TaWMo2 in Cmmm was studied in r2SCAN+D3(BJ)-ATM, where its volume equals 16.1 Å³/atom.
In experiments on unstrained Zr3N4 (I-43d), the volume is 10.94 Å³/atom (diffraction). Within PET-OMat-S (machine-learned potential), c-Zr3N4 (-1% equibiaxial strain in (001)) is found to have a volume of 11.0 Å³/atom.
Measurements on unstrained Ba2LaNbO6 (C2/m) find a volume of 15.61 Å³/atom (300 K, diffraction). Ba2LaNbO6 in C2/m, #12 (uniaxial strain ε = +2% along [010]) was studied in vdW-DF-C09, where its volume equals 16.1 Å³/atom.
CaPdNiP2 in I-4m2, #119 was studied in DFT-PBEsol, where its volume equals 15.1 Å³/atom.
BaCa3Se4 in P63/mmc, #194 was studied in DFT-r2SCAN, where its volume equals 28.4 Å³/atom.
Experiment gives GaNbO4 (C2) a volume of 12.59 Å³/atom (diffraction). GaNbO4 in Pnc2 was studied in DFT-PBEsol, where its volume equals 10.6 Å³/atom.
SrRuCoAs2 in I-4m2, #119 was studied in DFT (LDA), where its volume equals 18.0 Å³/atom.
K2TeBr4I2 in I4/m (-3% biaxial strain in the (001) plane) was studied in PET-MAD-S 1.6 (machine-learned potential), where its volume equals 35.7 Å³/atom.
Experiment gives CdO (Fm-3m) a volume of 12.95 Å³/atom (diffraction). Within DFT-PBEsol, wurtzite CdO is found to have a volume of 16.1 Å³/atom.
IrRh5Si4 in C2/m, #12 was studied in MACE-MPA-0 (machine-learned potential), where its volume equals 14.2 Å³/atom.
Cd3Zn3SeTe5 in P3m1, #156 (uniaxial strain ε = +3% along [0001]) was studied in DFT-r2SCAN, where its volume equals 31.3 Å³/atom.
Within r2SCAN+rVV10, LiPtIn2 in Fm-3m, #225 is found to have a volume of 17.4 Å³/atom.